Calculated properties

orthorhombic lead tetraborate (Pmn2₁, No. 31) by r2SCAN0 → calculated minimum vertical gap between the valence and conduction bands 7.42 eV
B11 TiAg (P4/nmm) by B3LYP → unit-cell parameter a 2.942 Å, cell parameter along the c axis 8.304 Å; vs measured: a = 4.11 Å (tP4)
orthorhombic PrLuSe₃ (Cmcm, No. 63) by PBE0 (remark: 4f levels left out) → calculated electronic band gap 1.80 eV; vs measured: band gap 1.56 eV (powder, diffuse reflectance)
thenardite-type cadmium orthosilicate by B3LYP, Reuss's bound, as under hydrostatic pressure → B0 106 GPa; vs measured: bulk modulus 119.5 GPa (by diffraction, on a single crystal)
B1 praseodymium arsenide by r2SCAN-L → volume per atom 28.2 Å³/atom; vs measured: volume 26.96 Å³/atom (diffraction)
orthorhombic Ba₂BiInS₅ (Cmc2₁, No. 36) by PBE0 → calculated minimum vertical gap between the valence and conduction bands 3.48 eV
orthorhombic cobalt monophosphide (Pnma, No. 62) by r2SCAN+rVV10 → elastic tensor component C33 335 GPa, elastic tensor component C44 111 GPa, elastic tensor component C66 126 GPa
hexagonal Cs₂W₃O₉(TeO₃) (P6₃, No. 173) by vdW-DF2, Reuss's bound, as under hydrostatic pressure → B0 44 GPa
α-aluminum oxyhydroxide by PBE+D3 → effective isotropic shear modulus μ 117 GPa, Young's modulus (isotropic average) 281 GPa, polycrystalline Poisson's ratio ν 0.195, elastic tensor component C11 330 GPa, elastic tensor component C12 89.7 GPa, elastic tensor component C13 76.2 GPa; vs measured: shear modulus 117.2 GPa (by Brillouin spectroscopy, on a single crystal)
hexagonal tantalum diboride by HSE06, corrected for spin-orbit coupling → ΔEf -0.71 eV/atom; vs measured: formation enthalpy -52 kcal/mol (hexagonal)
CsCl-type TlBr (Pm-3m) by HSE06 hybrid DFT → volume per atom 32.8 Å³/atom; vs measured: volume 31.52 Å³/atom (diffraction)
tetragonal NaYTe₄O₁₀ (P4₂/nbc, No. 133) by HSE06 hybrid DFT → ΔEf -1.60 eV/atom